scheelite-type BaWO4 (I41/a), -3.6% uniaxial strain along [001], other dimensions held by GW (G₀W₀@r²SCAN) → calculated smallest direct gap 7.185 eV
LaYO3 (lanthanum yttriate) (P2/c) by HSE → calculated smallest direct gap 5.549 eV, hole mass (harmonic mean over directions) 1.138 m_e
Al7Sb5As2 (R3m), +2% biaxial strain in the (0001) plane by TPSSh → calculated smallest direct gap 1.108 eV
Ag2CdCa3Ga2S8 (P1), at 8 GPa by r²SCAN → calculated smallest direct gap 2.455 eV
C28H18N6 (P-1), at 1.5 GPa by ωB97X (remark: doubtful) → calculated smallest direct gap 4.732 eV
WSe2 (tungsten(IV) selenide) (P-6m2), at 8 GPa by DD-r²SCANH → calculated smallest direct gap 2.409 eV [observed: WSe2 (P63/mmc) at ambient pressure: smallest direct gap 1.69 eV (0 K, reflectance of the A exciton)]
CTe2 (carbon ditelluride) (P42/mnm), at 1 GPa by B3PW91 → calculated smallest direct gap 2.537 eV
36H-carborundum, +3% uniaxial strain along [0001] by HSE → calculated smallest direct gap 3.919 eV, energy relative to the unstrained cell 15.74 meV/atom, uniaxial stress, positive in tension 16.06 GPa [observed: unstrained SiC (3C, F-43m): smallest direct gap 6.0 eV (298 K)]
MgCu2GeSe4 (I-4) by GGA-PBEsol → calculated smallest direct gap 0.146 eV
C12H4N2Se2 (P-1) by HSE06+D3 → calculated smallest direct gap 1.282 eV
La2AlGaO6 (R-3) by QSGW → calculated smallest direct gap 6.955 eV, median energy of the optical transitions 11.75 eV
K2ZnCl4 (dipotassium tetrachlorozincate) (C2/m) by HSE → calculated smallest direct gap 5.666 eV
TiPt2S2Se4 (P3m1), on the lattice of HfPt2S2Se4 by r²SCAN+rVV10 (remark: doubtful: the gap is so narrow that the bands may be crossed or inverted) → calculated smallest direct gap 0.137 eV
LiH2I (P21/m) by HSE06+D3(BJ) → calculated smallest direct gap 5.877 eV
Ga2Te5 (Cmc21), +1.6% uniaxial strain along [100] by GLLB-SC → calculated smallest direct gap 1.324 eV [observed: Ga2Te5 (I4/m): smallest direct gap 1.36 eV (film, optical absorption corrected for scattering)]
C14H14N4O6 (P-1), at 6 GPa by evGW@r²SCAN → calculated smallest direct gap 5.166 eV